Calculated properties

We ran r2SCAN, from the optical spectrum on Sc7O2N5 [Immm] and found that its intraband plasma frequency is 4.80 eV. We ran r2SCAN+rVV10 on Sb2Br5Cl [P1] and found that its theoretical density is 3.93 g/cc, its ΔE vs. competing phases is 46 meV atom⁻¹ and its cohesive energy is 2.46 eV/atom. We ran r²SCAN on FeCoBe2 [I4/mmm] and found that its volume per atom is 9.5 Å³/atom. We ran r2SCAN+rVV10 on rock-salt LaTe [Fm-3m] and found that its compression modulus is 61 GPa. In the lab, LaTe (Fm-3m) shows a bulk modulus of 60.6 GPa. We ran PBEsol, with HSE06's band energies on BeP2 (beryllium diphosphide) [P21] (carriers: electrons) and found that its electron mobility along the highest-mobility axis (full matrix elements) is 950 cm² V⁻¹ s⁻¹, its n-type weighted mobility μn(md*/m0)^(3/2) is 450 cm² V⁻¹ s⁻¹, its electron transport lifetime τtr is 160 fs, its n-type Seebeck coefficient magnitude predicted by that model for 10¹⁸ carriers/cm³ is 410 μV K⁻¹, its relative contribution of acoustic phonons to the resistivity for conduction electrons, to the nearest 5 per cent is 15 % and its electron density-of-states effective mass (HSE06) is 0.87 m0. We ran r²SCAN on the (0001) surface of CuBS2 [R3c] and found that its surface energy σ is 0.07 J m⁻². We ran r2SCAN+rVV10 on the (1 1 0) facet of ScIr3B [Pm-3m] and found that its surface energy σ is 2.68 J m⁻². When Ag2AlBO4 [I-4] is calculated with B3LYP, the calculated energy band gap is 2.81 eV. When KGa5Te8 [P2] (temperature: 300) is calculated with Boltzmann equation in PET-MAD, on a structure that the potential relaxed and DFT didn't, the off-diagonal share of the lattice thermal conductivity at room temperature in an MLIP-based BTE calculation is 6.98 %, the Γ_4ph/Γ_total of heat-carrying modes (300 K, BTE, ML potential) is 9.0 %, the phonon MFP at 50% of cumulative κL at room temperature from the Boltzmann transport equation with an MLIP is 19.7 nm, the lattice thermal conductivity κa at room temperature (Boltzmann transport, ML potential) is 1.87 W/(m K), the κ_lat along the b axis at room temperature from the phonon Boltzmann equation with a machine-learned potential is 1.90 W/(m K) and the c-axis lattice thermal conductivity at room temperature from the Boltzmann transport equation with a machine-learned potential is 0.41 W/(m K). We ran r²SCAN on the (10-1) surface of NaCaPbInSe4 [C2/c] and found that its surface energy σ is 0.33 J m⁻². We ran r2SCAN+rVV10 on ordered Cs1.5K0.5NaYOF5 [C2/c] and found that its theoretical density is 4.04 g/cc, its ΔE vs. competing phases is 42 meV atom⁻¹ and its cohesive energy is 4.74 eV/atom. We ran r2SCAN+rVV10 on TiP2O7 (titanium pyrophosphate) [Fdd2] and found that its volume per atom is 12.6 Å³/atom. When the (31-1) surface of Cd2Sn2SbP3 [C2] is calculated with r2SCAN+rVV10 (remark: may be polar), the surface energy σ is 0.74 J m⁻². When Fe5O6 [P21/c] is calculated with r2SCAN+U with independent particles and r2SCAN+U's gap, the variation of the optical absorption onset with polarisation is 0.10 eV, the IPA optical dielectric constant is 6.36, the optical absorption coefficient α at 589 nm is 0.86 per μm and the maximum theoretical power conversion efficiency (PCE) of a solar absorber layer 30 nm thick is 13.4 %. When ordered In0.5Al0.5Te [I4/mcm] is calculated with r2SCAN+rVV10, the formation energy from the elements is -0.45 eV/atom. We ran Boltzmann equation in r2SCAN on ZnCo3S4 [P3m1] and found that its coherence fraction κC/(κP + κC) at room temperature from r2SCAN BTE calculations is 0.34 % and its mean relative phonon linewidth at room temperature (BTE, r2SCAN) is 1.14 %. When ordered Hf0.5Ti0.5C [R-3m] is calculated with r²SCAN, the r2SCAN square-wire resistivity ρ (w = 8 nm, T = 300 K) is 45.3 μΩ·cm. When KNiF5 [Pna21] (temperature: 300) is calculated with r²SCAN, the phonon thermal conductivity along the c axis at room temperature from r2SCAN Boltzmann transport calculations is 0.66 W/(m K). We ran PBEsol on CaYOs4 [P63mc] and found that its magnetic moment is 0.00 μB per atom. We ran Eliashberg theory (on r2SCAN's linear response, with PBEsol's spin-orbit correction) on Ta2WC3 [P63/mmc] (spin-orbit: if heavy) and found that its r2SCAN superconducting coherence length in the clean limit, including any spin-orbit correction is 98 nm, its relative width of the superconducting gap distribution on the Fermi surface in r2SCAN, with any spin-orbit coupling correction is 52 % and its λ⟨ω²⟩ (r2SCAN, with any SOC correction) is 926 meV². When AlWO4 [Pmn21] is calculated with PBEsol, the magnetic moment is 0.00 μB per atom. When D019 Co3Pt (double counting: fixed, bands: r2scan, kelvin: 300) is calculated with r2SCAN+DMFT at 300 K with a fixed double counting, the relative change in resistivity for a tenfold reduction in the assumed scattering rate is 27 % and the paramagnetic DMFT electronic thermal conductivity at room temperature is 24.6 W/(m K). We ran HSE06, on the structure from r2SCAN, of the electrons alone, at long wavelengths on CaMgMn2O4 [Cmmm] and found that its refractive index anisotropy (Δn) is 0.003 and its RI is 1.987. When alpha-GeSe [Pnma] is calculated with r2SCAN+D4, the volume per atom is 23.9 Å³/atom. When it is measured, the volume is 22.91 Å³/atom (diffraction).